Task: estimate the HSE06 result for ZrTi2Mn(1 1 0) (space group P4/mmm, No. 123) (8.5 Å thick layer).
Answer: calculated band gap 0.0 eV

Task: estimate the HSE06 result for Ba2MoO4(0 0 1) (space group I4/mmm, No. 139) (20.2 Å thick layer).
Answer: calculated band gap 0.0 eV

Task: estimate the HSE06 result for Hf2Ni3Cu4(0 0 1) (space group C2/m, No. 12) (18.1 Å thick layer).
Answer: calculated band gap 0.0 eV

Q: What does HSE06 give for Rb2NaLaF6(1 0 0) (space group I4/m, No. 87) (9.5 Å thick layer)?
A: The calculated band gap is 6.4 eV.

Q: What does PBEsol give for MnRuIn2Sn2 (space group P4212, No. 90)?
A: The calculated band gap is 0.0 eV.

Q: What does PBEsol give for LaHfRh2(1 1 0) (space group P4/mmm, No. 123) (9.2 Å thick layer)?
A: The calculated band gap is 0.0 eV.

Task: estimate the HSEsol result for Sc2NiAl(1 1 0) (space group P4/mmm, No. 123) (11.3 Å thick layer).
Answer: calculated band gap 0.0 eV

Q: What does HSEsol give for Mg2Ru2P(1 0 0) (space group P4/mbm, No. 127) (6.0 Å thick layer)?
A: The calculated band gap is 0.0 eV.

Task: estimate the r2SCAN+SOC result for the (10-10) surface of Sc3RhIn3Sn2 (space group P-62m) (12.7 Å film).
Answer: calculated band gap 0.0 eV

Task: estimate the HISS result for the (010) surface of SbGaS2Te (space group Cc) (18.6 Å film).
Answer: calculated band gap 1.7 eV

Q: What does HISS give for YB6(1 1 0) (space group Pm-3m, No. 221) (11.5 Å thick layer)?
A: The calculated band gap is 0.0 eV.

Q: What does r2SCAN+D3(BJ) give for a sheet of IrPt2S6 (space group C2/m) (2 layers)?
A: The calculated band gap is 0.0 eV.

Task: estimate the LDA result for Ba2Zn6In (space group P-3m1, No. 164).
Answer: calculated band gap 0.0 eV

Task: estimate the r2SCAN+SOC result for Ca4Pt3(0001) (space group R-3m, No. 166) (7.9 Å thick layer).
Answer: calculated band gap 0.0 eV

Q: What does PBEsol give for Mg2Sn5(1 0 0) (space group P4/mbm, No. 127) (5.2 Å thick layer)?
A: The calculated band gap is 0.0 eV.

Task: estimate the HSE06 result for SrZnSb2(1 0 0) (space group I4/mmm, No. 139) (4.4 Å thick layer).
Answer: calculated band gap 0.8 eV

Q: What does PBEsol+DMFT give for IrNi2Ge2Si (space group P4mm, No. 99)?
A: The calculated band gap is 0.0 eV.

Q: What does PBEsol give for Al2SiS(1 1 0) (space group I-42d, No. 122) (11.7 Å thick layer)?
A: The calculated band gap is 0.6 eV.

Task: estimate the HSEsol result for AlB2-type MgB2(10-11) (12.7 Å thick layer).
Answer: calculated band gap 0.0 eV
Experiment gives bulk MgB2 (P6/mmm) a band gap of 0 eV (a metal, no gap).

Q: What does OFR2 give for Mg5Sn2 (space group Ibam, No. 72)?
A: The calculated band gap is 0.0 eV.

Q: What does LDA give for WC-type ZrTe?
A: The calculated band gap is 0.0 eV.

Task: estimate the HSE12 result for KTe(11-20) (space group P63/mmc, No. 194) (13.9 Å thick layer).
Answer: calculated band gap 1.8 eV

Q: What does HSE06 give for the (11-20) surface of KNaPH (space group P3m1) (12.4 Å film)?
A: The calculated band gap is 1.6 eV.

Task: estimate the r²SCAN result for TiCo2Al3 (space group P4/mmm, No. 123).
Answer: calculated band gap 0.0 eV